HSE run on Ta2CrC3 in P-3m1, trigonal finished: average DOS within approximately ±0.4 eV of the Fermi level = 0.182 states/eV per atom, spin polarisation in the vicinity of the Fermi level = -2.59 %, highest spin moment of any atom = 2.533 μB
HSE03 run on BaLaO in P4/nmm finished: average DOS within approximately ±0.4 eV of the Fermi level = 0.980 states/eV per atom
vdW-DF-cx run on (1 1 0)-oriented MgLa2Zn surface in P4/mmm, tetragonal, d_slab = 5.3 Å finished: average DOS within approximately ±0.2 eV of the Fermi level = 0.919 states/eV per atom
r²SCAN+D4 run on MgCuP in F-43m, (110) surface, 10.2 Å film finished: ionization energy = 3.90 eV
r²SCAN run on LaIrAuAl5 in Imm2, (010) surface, 11.0 Å film finished: mean nearest-neighbour (NN) spacing = 2.579 Å, separation of the film's two opposite outermost atomic planes = 9.878 Å, separation of the closest pair of atoms = 2.359 Å
r²SCAN run on iron(II) diphosphate in P21/c, monoclinic, neutral point defect O_i, 44-atom supercell, referenced to the pure elements finished: E_form = -0.31 eV
HSEsol run on L21 NbRu2Al, point defect Mn_Nb, substitution level 1/8 finished: average DOS within approximately ±0.4 eV of the Fermi level = 0.095 states/eV per atom, spin polarisation in the vicinity of the Fermi level = 60.22 %, total spin moment m_s of the cell = 2.06 μB, highest spin moment of any atom = 3.682 μB
HSE06+D3(BJ) run on β-indium(II) selenide in P63/mmc, hexagonal, point defect Ta_In, substitution level 1/16 (remark: doubtful) finished: theoretical width of the largest electronic gap close to E_F = 0.604 eV [expt.: undoped InSe (P63/mmc): band gap = 1.34 eV (single crystal, 17 K, optical absorption edge)]
HSE run on LaIrAl2 in R3m finished: theoretical band-gap energy = 0.00 eV
r²SCAN run on YScRhPt in P4mm, tetragonal, neutral point defect Y_Sc, 32-atom supercell, referenced to the pure elements finished: E_form = 0.29 eV
LDA run on Cd3Zn2S2Se3 in Cm finished: theoretical width of the largest electronic gap close to E_F = 0.348 eV, theoretical HOMO-LUMO gap = 0.348 eV
optB88-vdW run on Cs2AgPbCl6 in I4/m, tetragonal, neutral point defect Ag_Cl, simulation box of 40 atoms finished: average DOS within approximately ±0.4 eV of the Fermi level = 0.155 states/eV per atom
rVV10 run on Bi2In2Te5S in Pm, monoclinic finished: calculated density = 6.693 g/cm³, mean nearest-neighbour (NN) spacing = 2.934 Å, lattice constant a = 7.469 Å, lattice parameter b = 4.366 Å, lattice parameter c = 10.39 Å, interaxial angle β in the conventional cell = 105.2 degrees
optB88-vdW run on (11-20)-oriented TaMo3C2N2 surface in P-6m2, hexagonal, d_slab = 5.8 Å finished: average DOS within approximately ±0.2 eV of the Fermi level = 0.648 states/eV per atom
HLE17 run on Sr7H12Br2 in P-6, hexagonal, neutral point defect V_Br (23-fold site), simulation box of 63 atoms finished: total spin moment m_s of the cell = 1 μB, highest spin moment of any atom = 0.021 μB
GGA-PBEsol run on (0 1 0)-oriented Pt5Pd4 surface in Immm, orthorhombic, d_slab = 16.5 Å finished: work function φ = 5.25 eV
vdW-DF run on lead ferrotantalate in Amm2, orthorhombic, neutral point defect V_Pb, simulation box of 30 atoms (remark: not the ground state) finished: theoretical HOMO-LUMO gap = 0.000 eV
r²SCAN run on Ga5AlPSb5 in P1, triclinic finished: lattice constant a = 4.270 Å, lattice parameter b = 7.392 Å, lattice parameter c = 11.27 Å
r²SCAN+SOC run on Y6CSe5 in C2/m, monoclinic finished: average DOS within approximately ±0.4 eV of the Fermi level = 0.398 states/eV per atom
GGA-PBEsol run on (11-20)-oriented Ru2Co3Ni surface in P3m1, trigonal, d_slab = 3.9 Å finished: work function φ = 4.53 eV
MACE-MPA-0 (machine-learned potential) run on (1 1 0)-oriented HfMnIrRh surface in F-43m, cubic, d_slab = 4.4 Å finished: E_surf = 1.73 J/m2
r²SCAN run on ZrNi4P2 in P42/mnm, tetragonal (remark: doubtful: the average over energy may be far from the value at the Fermi level itself, and can even change the other way) finished: average DOS within approximately ±0.4 eV of the Fermi level = 0.680 states/eV per atom
GGA-PBEsol run on (11-20)-oriented Cs4HgP2 surface in R-3m, rhombohedral, d_slab = 15.3 Å finished: theoretical band-gap energy = 0.54 eV
GGA-PBEsol run on In3GaP2Sb2 in P3m1, trigonal finished: K_0 = 54 GPa